Calculated properties

With HSE06 hybrid DFT, we obtain for stannite Cu2CdGeS4 a calculated least direct gap of 1.60 eV and a calculated band gap with spin-orbit coupling of 1.58 eV. Experimentally, Cu2CdGeS4 (orthorhombic wurtzite-like, Pmn21) has a band gap of 2.05 eV (quoted from earlier experiment).

With HSE06 hybrid DFT, we obtain for Cu1 S4 Sn1 Tl2 [I-4, No. 82] a calculated least direct gap of 1.24 eV and a calculated band gap with spin-orbit coupling of 1.11 eV.

With HSE06 hybrid DFT, we obtain for Ca1 Li2 O7 P2 [R32, No. 155] a calculated least direct gap of 6.99 eV and a calculated band gap with spin-orbit coupling of 6.93 eV.

With HSE06 hybrid DFT, we obtain for Ca1 Mn1 O7 P2 [P21/c, No. 14] a calculated least direct gap of 5.76 eV.

With HSE06 hybrid DFT, we obtain for C13H11ClN2O2 [P-1, No. 2] a calculated least direct gap of 2.53 eV and a calculated band gap with spin-orbit coupling of 2.50 eV.

With HSE06 hybrid DFT, we obtain for Cd1 Cs4 Ge2 O7 [P-1, No. 2] a calculated least direct gap of 3.88 eV and a calculated band gap with spin-orbit coupling of 3.72 eV.

With HSE06 hybrid DFT, we obtain for Ag1 F8 K2 Sn1 [P-1, No. 2] a calculated least direct gap of 3.05 eV and a calculated band gap with spin-orbit coupling of 3.00 eV.

Calculations on Rb2 Se4 Si1 [C2/m, No. 12] with HSE06 hybrid DFT yield a calculated least direct gap of 2.74 eV and a calculated band gap with spin-orbit coupling of 2.66 eV.

With HSE06 hybrid DFT, we obtain for Ba1 Cu2 O10 Sr1 Y4 [Pmc21, No. 26] a calculated least direct gap of 3.82 eV.

With HSE06 hybrid DFT, we obtain for Nb1 O4 Ti1 [Cm, No. 8] a calculated least direct gap of 0.85 eV.

With r2SCAN+rVV10, we obtain for CaMg2At6 [C2/m] a calculated least direct gap of 2.94 eV, a calculated band gap with spin-orbit coupling of 2.04 eV and a calculated least direct gap with spin-orbit coupling of 2.04 eV.

Calculations on I2 O4 Pb3 Te1 [Amm2, No. 38] with HSE06 hybrid DFT yield a calculated least direct gap of 2.98 eV, a calculated band gap with spin-orbit coupling of 2.15 eV and a calculated least direct gap with spin-orbit coupling of 2.51 eV.

Calculations on F3 Nb2 O2 [C2/c, No. 15] with HSE06 hybrid DFT yield a calculated least direct gap of 1.42 eV.

With HSE06 hybrid DFT, we obtain for As2 Eu1 Zn2 [P-3m1, No. 164] a calculated least direct gap of 0.85 eV.

Calculations on CsDyMnS3 [Cmcm] with HSE06 hybrid DFT (remark: 4f levels left out) yield a calculated least direct gap of 3.17 eV.

Calculations on inverse spinel NiAl2O4 [P4122, No. 91] with HSE06 hybrid DFT yield a calculated least direct gap of 5.61 eV.

With HSE06 hybrid DFT, we obtain for Au1 Ba1 Se2 Te1 Y1 [Cmcm, No. 63] a calculated least direct gap of 1.60 eV, a calculated band gap with spin-orbit coupling of 1.44 eV and a calculated least direct gap with spin-orbit coupling of 1.50 eV.

With HSE06 hybrid DFT, we obtain for Gd1 Mo1 O6 Sr2 [P21/c, No. 14] a calculated least direct gap of 1.65 eV.

With r2SCAN+rVV10, we obtain for Cs2 Np1 Se6 Tb2 [C2/m, No. 12] (remark: 4f levels left out) a calculated least direct gap of 1.44 eV.

Calculations on δ-SrSiO3 with HSE06 hybrid DFT yield a calculated least direct gap of 6.19 eV and a calculated band gap with spin-orbit coupling of 6.19 eV.

With HSE06 hybrid DFT, we obtain for F9 Mo2 O2 Rb1 [P2/c, No. 13] a calculated least direct gap of 5.46 eV and a calculated band gap with spin-orbit coupling of 5.44 eV.

With r2SCAN+U, we obtain for Li2MnV(PO4)2 [P21/m] a calculated least direct gap of 2.99 eV.

Calculations on K2 Mg1 O10 Si4 [P-1, No. 2] with HSE06 hybrid DFT yield a calculated least direct gap of 6.21 eV and a calculated band gap with spin-orbit coupling of 6.16 eV.

With HSE06 hybrid DFT, we obtain for CoGeS [P21/c] a calculated least direct gap of 0.77 eV and a calculated band gap with spin-orbit coupling of 0.42 eV.